Simulation summary

MgSnO2 in P4mm, at 1 GPa by PBE+D3(BJ) -> mean atomic volume 16.4 Å^3/atom
beta-CuCl, uniaxial strain ∥ [1-100]: -1.6% by DFT (PBE) -> lowest ω_opt(Γ) (< 0 if imaginary) 35.61 cm^-1
NbSnS4, sheet by PET-MAD-S 1.6 (machine-learned potential) -> formation energy -0.79 eV per atom
delafossite CuInO₂ in R-3m, biaxial ε∥ = -1%, (0001) plane by PET-OMat-S+D3(BJ) (machine-learned potential) -> mean atomic volume 13.7 Å^3/atom; vs measured: unstrained CuInO2 (R-3m): volume = 13.60 Å³/atom (diffraction)
In₃As₂Sb in I-4m2 by SevenNet-l3i5 (machine-learned potential) -> mean atomic volume 31.9 Å^3/atom
KBiO₂ in R-3m, P = 2.5 GPa by r2SCAN meta-GGA -> unit-cell edge length a 3.562 angstrom, lattice constant c 18.45 angstrom, density 6.883 g/cm3, mean nearest-neighbour distance 2.497 angstrom, distance from potassium to the closest atom in its first coordination shell 2.735 angstrom, longest K bond length in the first coordination shell 2.735 angstrom
PbCdS₂ in R3m by DFT (PBE) -> computed band-gap energy 1.43 eV
TaVCN in Pmm2, uniaxial strain ∥ [100]: -0.75% by r2SCAN meta-GGA -> unit-cell edge length a 2.747 angstrom, length of lattice vector b 2.912 angstrom, lattice constant c 9.977 angstrom, density 10.73 g/cm3, mean nearest-neighbour distance 2.143 angstrom, distance from tantalum to the closest atom in its first coordination shell 2.182 angstrom
HfTiSiGe in Pmm2 by PET-OMAD-S (machine-learned potential) -> lowest ω_opt(Γ) (< 0 if imaginary) 18.35 cm^-1
LiFeSi₂ in Cmcm by DFT-LDA -> computed band-gap energy 0.00 eV
HfTa₃C₂P₂ in P3m1 by MACE-MPA-0 (machine-learned potential) -> lowest ω_opt(Γ) (< 0 if imaginary) 49.47 cm^-1
LaSbIn₂O₆ in R32 by MACE-MPA-0 (machine-learned potential) -> formation energy -1.98 eV per atom
3C-SiC in F-43m, biaxial ε∥ = -1%, (001) plane by MACE-MPA-0+D3(BJ) (machine-learned potential) (remark: without LO-TO splitting) -> maximum zone-center phonon frequency (no LO-TO splitting) 773 cm^-1; vs measured: unstrained SiC (3C (zinc blende), F-43m): highest zone-centre phonon = 797.5 cm⁻¹ (292 K, FTIR reflectance)
HfVO₄ in P2₁/c, same cell size and shape as TiVO₄ by LAK -> DOS near EF (about ±0.4 eV) 0.355 states/eV per atom, DOS spin polarization near EF 99.98 %, highest spin magnetic moment among all atomic sites 1.009 μ_B
body-centered cubic Ni by DFT (PBE) -> DOS near EF (about ±0.2 eV) 1.647 states/eV per atom, mean Fermi velocity ⟨vF⟩ 2.657 10⁵ m/s, DOS spin polarization near EF -67.37 %, highest spin magnetic moment among all atomic sites 0.582 μ_B; vs measured: Ni (Fm-3m): ordered moment = 0.62 μB (for Ni, neutron scattering)
TiMoSi₄ in Amm2, uniaxial strain ∥ [100]: +1.6% by DFT (PBEsol) -> longest Si bond length in the first coordination shell 2.758 angstrom, ⟨ε⊥⟩ -0.897 %